{"compound": "SrMg2Ag9", "space_group": "C2/m", "method": "DFT (r2SCAN)", "a-axis lattice constant [angstrom]": 9.697, "b [angstrom]": 5.596, "cell length c [angstrom]": 9.556}
{"compound": "Sr3Ca4", "system": "(101) film, thickness ≈ 9 Å, indexed as {710} in the underlying cubic cell", "method": "DFT (PBEsol)", "a-axis lattice constant [angstrom]": 4.561, "b [angstrom]": 30.63, "average nearest-neighbor distance [angstrom]": 3.803, "thickness t measured between outermost atomic centres [angstrom]": 8.162}
{"compound": "Mg2In3", "space_group": "R-3m", "method": "DFT (r2SCAN)", "a-axis lattice constant [angstrom]": 3.453, "cell length c [angstrom]": 34.78}
{"compound": "A15 Mo3Ge", "method": "DFT (r2SCAN)", "a-axis lattice constant [angstrom]": 4.940, "experiment": "a = 4.933 Å (polycrystal)"}
{"compound": "rhombohedral double perovskite Ba2BiTaO6", "system": "Al substituting for Bi, 1 in 4", "method": "DFT (PBEsol)", "a-axis lattice constant [angstrom]": 5.982, "cell length c [angstrom]": 14.50, "doped-site bond distance d_avg, averaged over the 6 nearest neighbours [angstrom]": 2.135, "volume change per atom [%]": -3.611}
{"compound": "BiSbTe3", "space_group": "No. 11", "method": "r2SCAN+D3(BJ)", "a-axis lattice constant [angstrom]": 7.517, "b [angstrom]": 4.334, "cell length c [angstrom]": 10.72, "calculated density [g/cm3]": 6.978, "average nearest-neighbor distance [angstrom]": 3.018, "β (conventional cell) [degrees]": 103.4}
{"compound": "LiO", "space_group": "No. 136", "system": "Mg_Li, substituted fraction x = 1/16", "method": "hybrid DFT (HSE06)", "a-axis lattice constant [angstrom]": 4.777, "cell length c [angstrom]": 3.439, "doped-site bond distance d_avg, averaged over the 4 nearest neighbours [angstrom]": 1.956, "volume change per atom [%]": 1.230}
{"compound": "Ta2NbWS8", "space_group": "No. 187", "system": "In_W, substituted fraction x = 1/4", "method": "r2SCAN+rVV10", "a-axis lattice constant [angstrom]": 3.328, "cell length c [angstrom]": 24.62, "doped-site bond distance d_avg, averaged over the 6 nearest neighbours [angstrom]": 2.574, "volume change per atom [%]": 2.180}
{"compound": "NbS", "space_group": "No. 164", "system": "B_S, substituted fraction x = 1/18", "method": "DFT (r2SCAN)", "a-axis lattice constant [angstrom]": 3.289, "cell length c [angstrom]": 6.600, "doped-site bond distance d_avg, averaged over the 6 nearest neighbours [angstrom]": 2.392, "volume change per atom [%]": -0.951}
{"compound": "TiCrN", "space_group": "No. 129", "method": "DFT (r2SCAN)", "a-axis lattice constant [angstrom]": 2.946, "cell length c [angstrom]": 7.106}
{"compound": "Ca2In8Sn", "space_group": "Cmmm", "system": "Hf substituting for Ca, 1 in 6", "method": "DFT (r2SCAN)", "a-axis lattice constant [angstrom]": 6.505, "b [angstrom]": 6.494, "cell length c [angstrom]": 13.78, "doped-site bond distance d_avg, averaged over the 12 nearest neighbours [angstrom]": 3.218, "volume change per atom [%]": -2.387}
{"compound": "ordered Ta2W2.5Mo0.5", "space_group": "No. 123", "system": "Hf_Ta (site 1 of 2), substituted fraction x = 1/16", "method": "DFT (r2SCAN)", "a-axis lattice constant [angstrom]": 3.214, "cell length c [angstrom]": 16.10, "doped-site bond distance d_avg, averaged over the 8 nearest neighbours [angstrom]": 2.821, "volume change per atom [%]": 0.386}